According to PBEsol, ordered Cd0.5Zn0.5S [P3m1] ((0001) in-plane biaxial strain of +1%, no out-of-plane cell relaxation) has an avg. NN distance r_NN of 2.401 Å, a shortest S–neighbor distance in the first coordination shell of 2.325 Å and a maximum first-shell S–neighbour separation r_max of 2.528 Å.
Measurements on BaSe2 (ThC2 type, C2/c) find a density of 4.94 g/cm³ (X-ray diffraction). According to PBE+D3(BJ), BaSe2 (barium diselenide) [I4/mmm] has a mass density of 5.118 g/cc, an avg. NN distance r_NN of 2.723 Å, a unit-cell parameter a of 4.392 Å, a c of 9.933 Å and a mean distance between the barium site and the 8 closest atoms of 3.333 Å.
Measurements on CaTe (Fm-3m) find a formation enthalpy of -65 kcal/mol (NaCl type, 298 K). At the PBE level, rock-salt calcium telluride [Fm-3m] shows a ΔE_f of -1.64 eV per atom.
At the MACE-MPA-0 (machine-learned potential) level, HfZrTi2O8 [P422] (-1.5% [110] uniaxial strain) shows a strain energy of 0.972 meV/atom and a uniaxial stress (tension positive) of -1.949 GPa.
According to PBE, ordered CoSi0.5Ge0.5 [Pmc21] (+1.6% [100] uniaxial strain) has a unit-cell parameter a of 3.094 Å, a cell parameter along the b axis of 6.052 Å, a c of 5.344 Å, a mass density of 7.254 g/cc, an avg. NN distance r_NN of 2.311 Å and a shortest Ge–neighbor distance in the first coordination shell of 2.334 Å.
At the PBEsol level, rock-salt holmium bismuthide (sheared by +1.5% between the [110] and [001] axes) shows a magnetic moment per atom of 1.86 Bohr magnetons per atom.
According to PBE, Ge3Si3N8 [Cc] has an electron effective mass of 0.47 mₑ.
At the HSE06@PBE level, SnSi5Ge6 [C2] (+3% strain along [010], no Poisson relaxation) shows a calculated bandgap energy of 0.88 eV.
At the TPSS level, HfTeF2 [P4/mmm] (biaxially strained by +1% in the (001) plane) shows a strain energy of 2.291 meV/atom and a mean in-plane stress (negative in compression) of 2.135 GPa.
At the r2SCAN level, NaVOH3 [P-1] (remark: not the ground state) shows a magnetic moment per atom of 0.17 Bohr magnetons per atom.
When Ga0.6Al0.4Sb (alloy, F-43m) is measured, the band gap is 1.16 eV (300 K, cast ingot, p-type 8.6e17 to 2.8e18 cm-3, optical). At the r2SCAN level, ordered Ga0.6Al0.4Sb [R3m] shows a calculated bandgap energy of 0.66 eV.
As measured, YNbO4 (β-fergusonite, C2/c) has a density of 5.57 g/cm³ (calculated from cell). At the PBEsol level, YNbO4 (yttrium niobate) [P-4m2] shows a unit-cell parameter a of 3.555 Å, a c of 5.346 Å, a mass density of 6.041 g/cc and an avg. NN distance r_NN of 2.088 Å.
At the PBE level, ScZn3 [P63/mmc] shows an atomic volume of 16.6 Å³ per atom.
When unstrained Y2Pd2Pb (P4/mbm) is measured, the volume is 21.95 Å³/atom (diffraction). According to PBEsol, Y2Pd2Pb [P4/mbm] (+1% uniaxial strain along [001]) has an atomic volume of 21.9 Å³ per atom.
As measured, Ag (Fm-3m) has a volume of 17.05 Å³/atom (293 K, diffraction). At the r2SCAN level, fcc silver shows an atomic volume of 17.3 Å³ per atom.
According to PBEsol, PtCu5 [P4/mmm] has a DOS within ~0.2 eV of E_F of 0.345 states/eV per atom.
According to SevenNet-0 (machine-learned potential), HfZrGe2O8 [I-4] (biaxially strained by -1.5% in the (001) plane) has a strain energy of 6.302 meV/atom and a mean in-plane stress (negative in compression) of -6.410 GPa.
At the PBE level, Cs3Bi (cesium bismuthide) [Fm-3m] shows an atomic volume of 53.7 Å³ per atom.
According to PBE, Hg3SeTe2 [P3m1] has a mass density of 7.435 g/cc, an avg. NN distance r_NN of 2.796 Å, a unit-cell parameter a of 4.621 Å, a c of 11.30 Å and a mean distance between the mercury site and the 4 closest atoms of 2.830 Å.
According to LDA, SnSi5C6 [P3m1] (-3% [11-20] uniaxial strain) has a strain energy of 13.37 meV/atom and a uniaxial stress (tension positive) of -13.22 GPa.
In the lab, Fe3O4 (Fd-3m) shows an ordered moment of 4 μB (powder, for Fe, 298 K, A (tetrahedral) site, room temperature uncertain). According to LDA, Fe3O4 (iron(II,III) oxide) [Fd-3m] (remark: not the ground state) has a DOS within ~0.4 eV of E_F of 0.929 states/eV per atom, a spin polarization around the Fermi energy of -84.50 % and a max. atomic spin moment m_s of 3.125 μB.
In experiments on SrTiO3 (Pm-3m), the volume is 11.91 Å³/atom (diffraction). At the LDA level, cubic SrTiO3 [Pm-3m] shows an atomic volume of 11.5 Å³ per atom.
According to PBEsol, SiGe [P3m1] has a unit-cell parameter a of 3.921 Å, a c of 12.87 Å, a mass density of 3.903 g/cc and an avg. NN distance r_NN of 2.394 Å.
According to PBEsol, InCrF4 [P-43m] (using the InTiF4 cell parameters) has a magnetic moment per atom of 0.50 Bohr magnetons per atom.